Computed values

PBEsol gives germanium at the aluminum position (site 2 of 2) in monoclinic scandium aluminum nitride (ScAlN2) (C2/m) (substituted fraction x = 1/6) (remark: doubtful: it includes the strain energy of another functional's geometry) an energy of substitution of 3.74 eV.
PET-MAD-S 1.6+D3(BJ) (machine-learned potential) gives the (10-10) surface of trigonal Zn3Si2GeN6 (P31m) (4.7 Å thick film) a surface formation energy of 1.81 J/m².
PBE predicts that iron at the titanium position in cubic barium tin titanium oxide (Ba2SnTiO6) (Fm-3m) (substituted fraction x = 1/4) has a lattice constant a of 8.185 Å, a mean dopant–neighbour distance over the 6 closest atoms of 1.982 Å and a change in cell volume per atom of -0.284 %.
WC predicts that a nanosheet of tantalum molybdenum tungsten sulfide (Ta2MoWS8) (remark: doubtful: it includes the strain energy of another functional's geometry) has a formation enthalpy of -1.01 eV per atom.
PBEsol predicts that Y6InAlN8 (C2/m) has a lattice constant a of 21.68 Å, a b of 3.383 Å and a c-axis length of 5.842 Å.
PBEsol predicts that CuPt-ordered GaAlAs2 (R3m) has a volume of 22.8 Å³/atom.
PBEsol predicts that tetragonal strontium hafnium antimonide (SrHfSb6) (P4/mmm) has a volume of 26.1 Å³/atom.
PBE+D3(BJ) predicts that antimony at the molybdenum position in hexagonal WMoS2Se2 (P-6m2) (substituted fraction x = 1/4) has a lattice constant a of 3.301 Å, a c-axis length of 12.23 Å, a mean dopant–neighbour distance over the 6 closest atoms of 2.555 Å and a change in cell volume per atom of 3.969 %.
PET-OMat-S (machine-learned potential) predicts that Ni2GeSi (P21/m) has a lowest zone-center optical phonon frequency (negative if imaginary) of 120.5 cm-1.
RPBE predicts that the (10-10) surface of hexagonal tungsten nitride (WN) (P63mc) (7.5 Å thick film) (remark: doubtful: it includes the strain energy of another functional's geometry) has a surface formation energy of 1.06 J/m².
HSE06 gives the (11-20) surface of rhombohedral PbSnSSe (R3m) (4.2 Å thick film) a conduction band minimum below the vacuum level of 3.17 eV.
r2SCAN+D3(BJ) gives a nanosheet of monoclinic lithium bismuth chloride (LiBiCl4) (C2/m) (thickness of 2 layers) a conduction band minimum below the vacuum level of 4.48 eV.
r2SCAN+D3(BJ) predicts that tetragonal In2SbBi (P4mm) (remark: doubtful: it includes the strain energy of another functional's geometry) has a formation enthalpy of -0.01 eV per atom.
BLYP gives the (010) surface of orthorhombic intermetallic Ca2PtZn (Amm2) (8.5 Å thick film) a density of electronic states g(E) within roughly 0.2 eV on either side of the Fermi level of 0.521 states/eV per atom.
PBEsol gives a sheet of Sn2SSe3 a lattice constant a of 3.765 Å, a b of 6.515 Å, a ⟨dNN⟩ of 2.647 Å, a vertical distance between the top and bottom atoms of 3.208 Å and a mean separation ⟨d⟩ between tin and its 6 closest neighbors of 2.675 Å.
LDA predicts that triclinic Pd4Te3SeS4 (P1) (remark: doubtful: the gap is so narrow that the bands may be inverted) has a reciprocal of the direction-averaged inverse hole effective mass of 0.961 m0.
PBEsol gives a neutral Zn vacancy in HgZnTe2 (R3m) (28-atom cell, from the pure elements) a formation enthalpy of 1.82 eV.
PBE+D3(BJ) predicts that a sheet of HfZrSe3Te (Pm) (1 layer) has a formation enthalpy of -1.09 eV per atom.
PBEsol gives a nanosheet of Al3InGa2TeSe5 a lattice constant a of 3.834 Å, a b of 10.12 Å, a ⟨dNN⟩ of 2.480 Å, a vertical distance between the top and bottom atoms of 5.197 Å, a mean separation ⟨d⟩ between indium and its 4 closest neighbors of 2.644 Å and a mean separation ⟨d⟩ between aluminum and its 4 closest neighbors of 2.513 Å.
LDA predicts that CuAl3 (C2/m) has a density of electronic states g(E) within roughly 0.4 eV on either side of the Fermi level of 0.328 states/eV per atom.
PBEsol gives cubic intermetallic NbCd3 (Pm-3m) a volume of 18.9 Å³/atom. When it is measured, the volume is 18.72 Å³/atom (diffraction).
PBEsol predicts that a thin (100)-oriented layer of titanium silicide (TiSi) (≈11 Å thick, Ti → Zr substitution at the outermost Ti sites) has a workfunction of 3.51 eV.
PBE predicts that the (100) surface of tetragonal BiCuSeO (P4/nmm) (5.9 Å thick film) has a workfunction of 3.97 eV.
PBE gives a thin (11-20)-oriented layer of cesium potassium bromide (CsKBr2) (≈7 Å thick, Cs → Tl substitution at the outermost Cs sites) a conduction band minimum below the vacuum level of 2.25 eV.
rev-vdW-DF2 predicts that a neutral selenium-site vacancy in rhombohedral SnZnSSe (R3m) (relative to the pure elements, supercell of 28 atoms) has a formation enthalpy of 1.91 eV.
HSE06@PBE gives a nanosheet of rhombohedral BiSbSTe2 (R3m) (thickness of 2 layers) a calculated energy band gap of 0.67 eV.
PET-OMat-S (machine-learned potential) predicts that the (10-10) surface of wurtzite AlP (P63mc) (16.8 Å thick film) has a surface formation energy of 0.79 J/m².
PET-MAD-S 1.6 (machine-learned potential) predicts that the (110) surface of chalcopyrite CuInSe2 (4.1 Å thick film) has a surface formation energy of 0.36 J/m².
PET-OMat-S (machine-learned potential) predicts that cubic Pb4SeS3 (Pm-3m) has an isotropic shear modulus μ (Hill approximation) of 24.87 GPa, a VRH Young's modulus of 63.70 GPa, an energy relative to the composition-weighted average of PbS and PbSe in their Fm-3m forms of 10.60 meV atom⁻¹, a Hill-averaged Poisson ratio of 0.281, a longitudinal sound velocity vl (polycrystalline) of 3.302 km s⁻¹ and a polycrystalline transverse sound velocity of 1.824 km s⁻¹.
PBE gives rhombohedral copper manganese selenide (CuMnSe2) (R-3m) a net magnetic moment μ of 1.00 μB/atom.
HSE03 predicts that a sheet of BiBr3 (P-31m) (1 layer) has a calculated energy band gap of 3.57 eV.
r2SCAN+D3(BJ) gives monoclinic Si2GeO6 (C2) (remark: doubtful: it includes the strain energy of another functional's geometry) an energy relative to the composition-weighted average of SiO2 and GeO2 in their P3221 forms of 9.557 meV atom⁻¹.